Computed values

According to LDA (VWN), CGaTi3 (#221) has an average DOS within approximately ±0.4 eV of the Fermi level of 0.688 states/eV per atom.
According to r²SCAN+D3(BJ), N2OS3 (#9) (at p = 8 GPa) has a volume of 14.0 Å3/atom.
According to DFT-PBEsol, B2Ga2InSb5 (#160) has a lowest zone-center optical phonon frequency (negative if imaginary) of 29.45 cm^-1.
At the DFT-PBEsol level, GaSb (+3.6% shear deformation between [001] and [110]) (remark: without LO-TO splitting) shows a highest optical phonon frequency at Γ of 223 cm^-1. As measured, GaSb (F-43m) has a highest zone-centre phonon of 226 cm⁻¹ (by Raman scattering, on a bulk sample).
According to HSEsol, Al3NP2 (Imm2) has a computed direct band gap of 0.995 eV.
At the DFT-PBEsol level, LiBS2 (I-42d) shows an electron effective mass of 0.41 m0.
At the MACE-MPA-0 (machine-learned potential) level, BaIrGe2 (R-3m) shows an incompressibility of 78 GPa.
At the HSEsol level, MgBePH (P3m1) (remark: without LO-TO splitting) shows a highest optical phonon frequency at Γ of 1540 cm^-1.
According to DFT-PBEsol, SeSiTh (#139) (remark: without LO-TO splitting) has a highest optical phonon frequency at Γ of 305 cm^-1.
According to r²SCAN+D3(BJ), D022 Al3Ti has a volume of 15.4 Å3/atom.
At the DFT (LDA) level, TiIn3 (I4/mmm) shows an elastic stiffness coefficient c13 of 52.33 GPa, an elastic stiffness coefficient c33 of 154.5 GPa, an elastic stiffness coefficient c44 of 47.17 GPa, a VRH Poisson's ratio of 0.270, a longitudinal wave velocity of the polycrystalline aggregate of 4.409 km/s and a transverse wave speed cT in a polycrystalline solid of 2.475 km/s.
According to DFT-PBEsol, STi (#187) (+2.25% shear deformation between [1-100] and [0001]) has a lowest zone-center optical phonon frequency (negative if imaginary) of 336.4 cm^-1.
According to DFT-r2SCAN, Ga12Mn (#204) (remark: doubtful) has a longitudinal wave velocity of the polycrystalline aggregate of 3.550 km/s, a transverse wave speed cT in a polycrystalline solid of 1.767 km/s and a Debye temperature ΘD from the average sound velocity of 229.7 K.
According to r²SCAN-L, Cd4S7SeZn4 (#156) (remark: doubtful: it includes the strain energy of another functional's geometry) has an E_form of -0.81 eV atom⁻¹.
At the GFN1-xTB (tight binding) level, B7NP6 (I-4m2) shows an electron effective mass of 0.79 m0.
According to DFT-PBEsol, Al2GeMn2 (#164) has a volume of 14.4 Å3/atom.